Simulation summary

HSE06@PBE run on CdBrI (P3m1) finished: calculated E_g = 3.0 eV
LDA run on Ga4AlAs5(11-20) surface (Cm), 8.1 Å thick film finished: calculated E_g = 1.0 eV; vs expt.: Al0.2Ga0.8As (alloy, F-43m): band gap = 1.7 eV (film, host layers of quantum well solar cell)
r2SCAN run on Zr3CN2 (P2_1/m) finished: calculated E_g = 0.0 eV
PBE run on KRb5F6 (C2/m) finished: calculated E_g = 5.8 eV
GW (G0W0@PBEsol) run on geikielite (MgTiO3) finished: calculated E_g = 5.8 eV; vs expt.: band gap = 3.7 eV (298 K)
LDA run on orthorhombic GeS (Pnma), sheet, 4 layers finished: calculated E_g = 1.2 eV; vs expt.: GeS (Pnma): band gap = 1.6 eV (nanostructure, 60 layers, absorption edge)
revPBE run on TiO2 (P3221) finished: calculated E_g = 3.5 eV; vs expt.: TiO2 (TiO2(B)): band gap = 3.0 eV (n-type)
r2SCAN run on CsFe2As2 (I4/mmm), (101) surface, 7.2 Å film finished: calculated E_g = 0.0 eV; vs expt.: bulk CsFe2As2 (I4/mmm): band gap = 0 eV (a metal, no gap)
HSE06@PBE run on alpha-SnSe, 2D form, layer count 1 (remark: doubtful) finished: calculated E_g = 1.4 eV; vs expt.: SnSe (alpha phase monolayer, staggered black-phosphorus type, Pnma): band gap = 2.12 eV (monolayer, film, 4.2 K, scanning tunneling spectroscopy)
HSE06 run on MgSnGe4O6, sheet finished: calculated E_g = 3.5 eV
PBEsol run on NiCdSb4 (P2_1/c) finished: calculated E_g = 0.0 eV
SCAN run on cubic ZnS finished: calculated E_g = 2.5 eV; vs expt.: band gap = 3.7 eV (zinc blende)
LDA run on tetragonal YOF(100) surface (P4/nmm), 5.7 Å thick film finished: calculated E_g = 3.4 eV; vs expt.: bulk YOF (R-3m): band gap = 7.2 eV (powder)
PBE+D3(BJ) run on K4NaCl5(100) surface (C2/m), 6.4 Å thick film finished: calculated E_g = 3.0 eV
LDA run on P2Se3 (P21/c), sheet, 1 layer finished: calculated E_g = 1.9 eV
PBE run on ThCr2Si2-type LaIr2Si2(100) surface, 8.3 Å thick film finished: calculated E_g = 0.0 eV; vs expt.: bulk LaIr2Si2 (P4/nmm): band gap = 0 eV (a metal, no gap)
HSE06 run on Pb4SeSTe2 (P4/mmm) finished: calculated E_g = 0.5 eV
LDA run on α-SnO (P4/nmm), sheet, 2 layers finished: calculated E_g = 0.8 eV; vs expt.: SnO (P4/nmm): optical gap = 4.2 eV (nanostructure, 1 layer, electron energy-loss onset)
GLLB-SC run on Hf2ZrTiO8 (I-4) finished: calculated E_g = 5.7 eV
HSE06@PBE run on In2AlPAs2(010) surface (Cm), 6.3 Å thick film finished: calculated E_g = 1.2 eV
PBEsol run on Ga2SeS(100) surface (Pmn2_1), 9.3 Å thick film finished: calculated E_g = 1.3 eV
PBEsol run on Hg(11-20) surface (P6/mmm), 5.6 Å thick film finished: calculated E_g = 0.6 eV; vs expt.: bulk Hg (solid): band gap = 0 eV (a metal, no gap)
HSEsol run on HfSnS2Se2 (Pm), 2D form, layer count 1 (remark: doubtful: the run may have ended in a false, metastable or unconverged electronic or spin state) finished: calculated E_g = 0.0 eV
HSE06@PBE run on chalcopyrite MgSiAs2(110) surface (I-42d), 12.6 Å thick film finished: calculated E_g = 1.6 eV; vs expt.: bulk MgSiAs2 (I-42d): band gap = 1.83 eV